formula & space group & case & measured & method & remark & E$_{vac}$ − E$_{F}$ [eV] \\
\hline
MoWTe$_{4}$ & Pmn2$_{1}$ & isolated sheet, number of layers: 1 & - & PBE+D3(BJ) & - & 4.4 \\
gamma′-AlCo$_{3}$ & - & (111) facet, 4.1 Å thick layer & - & RPBE & - & 4.2 \\
MoW & - & (010)-cut slab, thickness ≈ 9 Å, indexed as {110} in the underlying cubic cell, Ta substituted for the outermost Mo & - & DFT-PBEsol & - & 4.9 \\
dhcp aluminum & - & (0001) facet, 16.2 Å thick layer & Al (Fm-3m): work function 4.25 eV (clean surface in vacuum) & PBE+D3 & - & 4.1 \\
bismuth & - & (11$\bar{2}$0)-cut slab, thickness ~9 Å, Sb replacing the outermost Bi atoms & - & DFT-PBE & - & 4.4 \\
In$_{2}$AsBi & - & Se$_\text{As}$ in a sheet, x_Se = 25% & - & DFT-PBEsol & doubtful & 4.1 \\
magnesium oxide & - & (10$\bar{1}$0)-cut slab, thickness ~14 Å, Ni replacing the outermost Mg atoms & - & DFT-PBEsol & - & 5.5 \\
PdCo & R$\bar{3}$m & (10$\bar{1}$0) facet, 3.9 Å thick layer & - & DFT-PBE & - & 4.7 \\
Ni$_{4}$Pt & C2/m & (100) facet, 3.6 Å thick layer & - & DFT-PBEsol & - & 4.9 \\
Ru2PAs & Pmn21 & (010) surface, 5.6 Å film & - & WC & - & 4.6 \\
nickel & Fm$\bar{3}$m & (111) facet, 4.1 Å thick layer & work function 5.42 eV ((111) face, photoemission) & DFT-PBE & - & 5.0 \\
Si$_{3}$C$_{2}$Ge & I$\bar{4}$m2 & (100) facet, 4.9 Å thick layer & - & DFT-PBEsol & - & 5.0 \\
FeLaSi & P4/nmm & (100) facet, 6.1 Å thick layer & FeLaSi (P4/nmm): work function 3.2 eV (powder) & DFT (r2SCAN) & doubtful & 2.7 \\
VTaS$_{5}$ & Pmm2 & isolated sheet, number of layers: 2 & - & PBE+D3(BJ) & doubtful & 5.8 \\
hafnium disilicide & - & (110)-cut slab, ca. 11 Å thick & - & r2SCAN+D3(BJ)-ATM+SOC & - & 3.2 \\
PtHfGe$_{2}$ & Pmn2$_{1}$ & (100) facet, 7.7 Å thick layer & - & DFT (r2SCAN) & - & 4.4 \\
tantalum nitride & - & (11$\bar{2}$0)-cut slab, ca. 10 Å thick & - & DFT (LDA) & - & 4.7 \\
platinum digermanide & Pnnm & (010) facet, 12.6 Å thick layer & - & rSCAN & - & 4.7 \\
titanium aluminide & P$\bar{6}$m2 & (11$\bar{2}$0) facet, 7.1 Å thick layer & - & DFT-PBE & - & 3.5 \\
AlZr$_{2}$ & I4/mcm & (101) facet, 8.5 Å thick layer & - & DFT (r2SCAN) & - & 3.6 \\
NbSn3S8 & P-3m1 & sheet, 1 layer & - & PBE+D3(BJ) & - & 5.8 \\
Sn$_{4}$Cu$_{3}$Au & C2/m & (010) facet, 10.5 Å thick layer & - & DFT-PBEsol & - & 4.4 \\
WTaGe$_{2}$Si$_{2}$ & - & (100)-cut slab, ~8 Å thick, indexed on the ordered crystal's axes & - & DFT-PBEsol & - & 4.4 \\
SnHgTi$_{2}$ & Pmmm & (110) facet, 9.7 Å thick layer & - & DFT (r2SCAN) & - & 4.3 \\